{"compound": "ordered CdHf₀.₅Ti₀.₅O₃", "space_group": "R3, #146", "system": "+2% isotropic strain within the (0001) plane", "method": "RPBE", "calculated electronic band gap [eV]": 2.4}
{"compound": "SnTiS₃Se", "space_group": "P3m1, #156", "method": "r2SCAN0", "remark": "doubtful: the step to a band edge, which was taken from another method's bands, may not hold here", "calculated electronic band gap [eV]": 1.4}
{"compound": "zirconium orthogermanate", "space_group": "P2/c, #13", "system": "in the ZrSiO₄ lattice", "method": "HSE06@PBE", "calculated electronic band gap [eV]": 5.6}
{"compound": "Zr₂PbBaO₆", "space_group": "Pmm2, #25", "method": "HSE06@PBE", "calculated electronic band gap [eV]": 4.8}
{"compound": "Hf2SSe3", "space_group": "P3m1", "system": "-1.5% biaxial strain in the (0001) plane, other dimensions held", "method": "PBE+D3(BJ)", "remark": "doubtful: the gap is so narrow that the bands may be crossed or inverted", "calculated electronic band gap [eV]": 0.0, "measured": "unstrained Hf2SSe3 (alloy, P-3m1): band gap 1.35 eV (300 K, optical absorption edge)"}
{"compound": "Ir₃Ce", "space_group": "R3̄m, #166", "method": "PBEsol+SOC", "calculated electronic band gap [eV]": 0.0, "measured": "band gap 0 eV (a metal, no gap)"}
{"compound": "CuGe₂Zn₃O₆", "space_group": "P4mm, #99", "system": "at a pressure of 1.5 GPa", "method": "DFT-LDA", "calculated electronic band gap [eV]": 0.0}
{"compound": "BiAgO₂", "space_group": "P4mm, #99", "system": "at a pressure of 1.5 GPa", "method": "GGA-PBE", "calculated electronic band gap [eV]": 0.0}
{"compound": "ditantalum pentoxide", "space_group": "Cmmm, #65", "system": "under uniaxial strain of +3% in the [100] direction", "method": "HSE06@PBE", "calculated electronic band gap [eV]": 3.8, "measured": "unstrained Ta2O5 (phase not stated): band gap 4.2 eV (300 K)"}
{"compound": "AlB₃P₄", "space_group": "Imm2, #44", "method": "r2SCAN+rVV10", "calculated electronic band gap [eV]": 0.8}
{"compound": "PtCoSi₄", "space_group": "P4/mmm, #123", "method": "optB88-vdW", "calculated electronic band gap [eV]": 0.0}
{"compound": "ordered MoS₀.₇₅Se₀.₅Te₀.₇₅", "space_group": "P3m1, #156", "method": "PBE+D3(BJ)", "calculated electronic band gap [eV]": 0.0}
{"compound": "tetrataenite (NiFe)", "system": "+1% isotropic strain within the (001) plane", "method": "LDA (VWN)", "calculated electronic band gap [eV]": 0.0}
{"compound": "β-tritin tetranitride", "system": "+3% isotropic strain within the (0001) plane", "method": "GGA-PBEsol", "calculated electronic band gap [eV]": 0.0, "measured": "unstrained Sn3N4 (γ, spinel, Fd-3m): band gap 1.55 eV"}
{"compound": "tungsten(IV) sulfide", "system": "2D sheet", "method": "PBEsol+SOC", "calculated electronic band gap [eV]": 1.5}
{"compound": "rhombohedral germanium(II) telluride", "system": "at a pressure of 4.5 GPa", "method": "DFT-LDA", "remark": "doubtful: the gap is so narrow that the bands may be crossed or inverted", "calculated electronic band gap [eV]": 0.1, "measured": "GeTe (distorted rock salt, R3m) at ambient pressure: band gap 0.6 eV"}